Au4Cu5Zn, (100) film, about 13 Å thick (on the ordered crystal's own axes) | DFT-PBEsol | a 3.869 Å | b-axis lattice constant 5.358 Å | mean nearest-neighbor separation 2.582 Å | thickness between the outermost atoms 11.90 Å
HfW2TiO8 (No. 44), N dopant on an O site (site 1 of 4), x_N = 3.12% | DFT-r2SCAN | a 6.749 Å | b-axis lattice constant 6.771 Å | lattice parameter c 5.981 Å | average nearest-neighbor distance at the 3-coordinate dopant site 2.012 Å | relative change in mean atomic volume 0.089 %
HfTi2TaN4 (No. 25) | DFT-r2SCAN | a 3.006 Å | b-axis lattice constant 5.310 Å | lattice parameter c 5.178 Å
Nb3Au (No. 223), Sb dopant on a Nb site, x_Sb = 4.17% | DFT-r2SCAN | a 5.231 Å | average nearest-neighbor distance at the 14-coordinate dopant site 3.081 Å | relative change in mean atomic volume 0.873 %
V2Cl3Br3 (No. 189), Ti dopant on a vanadium site, x_Ti = 25% | r2SCAN+D3(BJ) | a 6.343 Å | lattice parameter c 6.012 Å | average nearest-neighbor distance at the 6-coordinate dopant site 2.443 Å | relative change in mean atomic volume 1.707 %
Co3C2Se2O10 (C2/m), Fe substituting for Co (site 1 of 2), 1 in 6 | DFT-r2SCAN | a 9.174 Å | b-axis lattice constant 6.460 Å | lattice parameter c 7.800 Å | average nearest-neighbor distance at the 6-coordinate dopant site 2.126 Å | relative change in mean atomic volume 0.362 %
RbFeS2 (C2/m), Te substituting for S (2-fold site), 1 in 20 | DFT-PBEsol | a 8.542 Å | b-axis lattice constant 11.43 Å | lattice parameter c 5.186 Å | average nearest-neighbor distance at the 2-coordinate dopant site 2.501 Å | relative change in mean atomic volume 1.906 %
Li7Mn5O12 (P2/m), Fe substituting for Mn (site 1 of 3), 1 in 10 | DFT-PBEsol (remark: doubtful: the run may have ended in a false, metastable or unconverged electronic or spin state) | a 4.884 Å | b-axis lattice constant 8.463 Å | lattice parameter c 5.021 Å | average nearest-neighbor distance at the 6-coordinate dopant site 2.059 Å | relative change in mean atomic volume 1.057 %
4Hc-tantalum diselenide | rVV10 | a 3.497 Å | lattice parameter c 25.80 Å [expt.: a = 3.434 Å (4Hc)]
HfZr2PtTe8 (No. 156) | r2SCAN+D3(BJ) | a 3.987 Å | lattice parameter c 25.60 Å
Hf5In3 (No. 65) | DFT-r2SCAN | a 8.716 Å | b-axis lattice constant 9.003 Å | lattice parameter c 4.410 Å
RbAuCl4 (C2/c) | DFT-r2SCAN | a 12.42 Å | b-axis lattice constant 5.888 Å | lattice parameter c 9.979 Å [expt.: b = 5.902 Å (crystal structure determination, on the paper's own axes)]
WP2 (C2/m), V substituting for W, 8.33% V | DFT-r2SCAN | a 8.484 Å | b-axis lattice constant 3.186 Å | lattice parameter c 7.435 Å | average nearest-neighbor distance at the 11-coordinate dopant site 2.654 Å | relative change in mean atomic volume -0.539 %
HfZrWIr (No. 216) | DFT-r2SCAN | a 6.578 Å | crystal density 15.07 g/cm³ | mean nearest-neighbor separation 2.848 Å | average distance between W and its 8 nearest neighbours 2.848 Å
Pd2Cu3 (No. 12), Au dopant on a Pd site, substituted fraction x = 1/12 | DFT-r2SCAN | a 8.225 Å | b-axis lattice constant 3.769 Å | lattice parameter c 5.828 Å | average nearest-neighbor distance at the 12-coordinate dopant site 2.670 Å | relative change in mean atomic volume 0.675 %
K2CuCoH6 (P-3m1) | DFT-HSE06 | a 5.612 Å | lattice parameter c 4.721 Å | crystal density 2.666 g/cm³ | mean nearest-neighbor separation 1.852 Å | separation of the closest pair of atoms 1.563 Å
hexagonal InGaO3, Re dopant on an In site, substituted fraction x = 1/8 | DFT-r2SCAN | a 3.322 Å | lattice parameter c 12.07 Å | average nearest-neighbor distance at the 6-coordinate dopant site 2.053 Å | relative change in mean atomic volume 0.298 %
Ta4VMoC4 (No. 2) | DFT-r2SCAN | a 3.101 Å | b-axis lattice constant 5.378 Å | lattice parameter c 7.510 Å
AuCu2Sn (Amm2), Li substituting for Cu (site 2 of 3), 6.25% Li | DFT-r2SCAN | a 4.350 Å | b-axis lattice constant 5.858 Å | lattice parameter c 10.04 Å | average nearest-neighbor distance at the 12-coordinate dopant site 2.801 Å | relative change in mean atomic volume -0.261 %
Zr5Cu3 (No. 123) | DFT-r2SCAN | a 3.209 Å | lattice parameter c 14.59 Å
UB2C (No. 166), N dopant on a C site, substituted fraction x = 1/6 | DFT-PBEsol | a 6.471 Å | lattice parameter c 10.54 Å | average nearest-neighbor distance at the 2-coordinate dopant site 1.464 Å | relative change in mean atomic volume -0.590 %
In6GaSn2 (C2/m) | DFT-r2SCAN | a 12.93 Å | b-axis lattice constant 3.490 Å | lattice parameter c 10.60 Å
Zn3STe2 (No. 21) | DFT-HSE06 | a 4.245 Å | b-axis lattice constant 7.023 Å | lattice parameter c 9.374 Å
ErOs2Si2 (No. 139) | DFT-PBEsol | a 4.115 Å | lattice parameter c 9.659 Å | crystal density 12.26 g/cm³ | mean nearest-neighbor separation 2.534 Å | separation of the closest pair of atoms 2.378 Å [expt.: a = 4.116, c = 9.627 Å (diffraction)]